Computed values

MACE-MPA-0 (machine-learned potential) run on SnGeSi4 (space group P3m1), +0.75% uniaxial strain along [1-100] (remark: without LO-TO splitting) finished: top optical phonon = 395 cm⁻¹
PBEsol run on ZnTe, +0.5% equibiaxial strain in (110) (remark: without LO-TO splitting) finished: top optical phonon = 180 cm⁻¹ [experiment: unstrained ZnTe (zinc blende, F-43m): highest zone-centre phonon = 177 cm⁻¹ (single crystal, 300 K, off-resonance Raman)]
PET-OMAD-S (machine-learned potential) run on GePbC (space group P3m1) (remark: without LO-TO splitting) finished: top optical phonon = 684 cm⁻¹
PBEsol run on Cu3Au-type PdAu₃ (remark: without LO-TO splitting) finished: top optical phonon = 174 cm⁻¹
PET-OMat-S (machine-learned potential) run on TiMo₃N₄ (space group P6̄m2) (remark: without LO-TO splitting) finished: top optical phonon = 627 cm⁻¹
SevenNet-l3i5 (machine-learned potential) run on GeGa2Te4 (space group I-4m2) (remark: without LO-TO splitting) finished: top optical phonon = 136 cm⁻¹
r²SCAN run on cubic Cs₃AlF₆, uniaxially strained by -1% along [111] (remark: without LO-TO splitting) finished: top optical phonon = 566 cm⁻¹
PBE run on L12 TaIr₃ (remark: without LO-TO splitting) finished: top optical phonon = 170 cm⁻¹
PBE+D3(BJ) run on 1T-SnSe2 (space group P-3m1), -2% biaxial strain in the (0001) plane (remark: without LO-TO splitting) finished: top optical phonon = 252 cm⁻¹
MACE-MPA-0 (machine-learned potential) run on Hf2NbTiO8 (space group P-42m) (remark: without LO-TO splitting) finished: top optical phonon = 676 cm⁻¹
PBEsol run on LiScS₂ (space group R3̄m) (remark: without LO-TO splitting) finished: top optical phonon = 365 cm⁻¹
revPBE run on rock salt CaTe (remark: without LO-TO splitting) finished: top optical phonon = 141 cm⁻¹
PBE+D3(BJ) run on MgH₄ZnO₄ (space group P2/m), +2.4% equibiaxial strain in (100) (remark: without LO-TO splitting) finished: top optical phonon = 3709 cm⁻¹
PET-OMat-S (machine-learned potential) run on GeSn2 (space group I-4m2) (remark: without LO-TO splitting) finished: top optical phonon = 210 cm⁻¹
PET-OMAD-S (machine-learned potential) run on KNbH3 (space group Pm-3m), -2% biaxial strain in the (111) plane (remark: without LO-TO splitting) finished: top optical phonon = 1428 cm⁻¹
PBE run on Ga₄NP₃ (space group P4̄m2), under +6.75% shear between [100] and [001] (remark: without LO-TO splitting) finished: top optical phonon = 460 cm⁻¹